First-principles data

| Compound | Symmetry | Case | measured | Functional | Remark | Result |
|---|---|---|---|---|---|---|
| TaNbCuAl3 | #160 | -1% uniaxial strain parallel to [1-100] | - | HISS | - | energy relative to the unstrained cell 1.552 meV/atom; uniaxial stress, positive in tension -3.367 GPa |
| 3R-WS2 | R3m | at 1.5 GPa | WS2 (R3m) at ambient pressure: volume 17.74 Å³/atom (diffraction) | r2SCAN+D3(BJ) | - | volume 17.4 Å³ per atom |
| Cd3Hg2Se5 | #160 | -0.5% (10-10) biaxial strain | - | PBEsol+D3(BJ) | - | volume 28.2 Å³ per atom |
| YRu | #221 | - | - | r2SCAN | - | electron-phonon coupling constant λ 0.214; electrons' mean free path at 300 K 16.18 nm |
| MoRe8 | I4/mmm | - | - | PBEsol | - | volume 14.7 Å³ per atom |
| BaPb2N2 | #164 | - | - | LDA | - | volume 20.8 Å³ per atom |
| thortveitite (Sc2Si2O7) | C2/m | - | volume 11.47 Å³/atom (diffraction) | HSE06 | - | volume 11.5 Å³ per atom |
| NiAu2Zn | #123 | - | - | HSE06 | - | bulk modulus 151 GPa |
| ZrPt2SSe5 | #8 | - | - | HISS | - | theoretical band gap 1.31 eV |
| Cu9SnRh2 | Immm | - | - | optB86b-vdW | - | density of states within about 0.4 eV of the Fermi level 0.515 states/eV per atom |
| Ta2Si3C5 | #156 | -1.5% uniaxial strain parallel to [0001] | - | LDA | - | density of states within about 0.2 eV of the Fermi level 0.292 states/eV per atom |
| Li3AgCl4 | #121 | - | - | HSE06 | - | theoretical band gap 5.18 eV |
| α-Ta2C | P-3m1 | +2.4% shear strain between [11-20] and [1-100] | - | rSCAN | - | density of states within about 0.2 eV of the Fermi level 0.233 states/eV per atom |
| LiTi2As3 | #115 | - | - | r2SCAN | without LO-TO splitting | highest zone-center phonon 416 cm⁻¹ |
| Pt5Li | C2/m | - | - | MACE-MPA-0 (machine-learned potential) | - | volume 15.1 Å³ per atom |
| CaCoPH | #166 | - | - | r2SCAN | - | formation energy -0.64 eV per atom |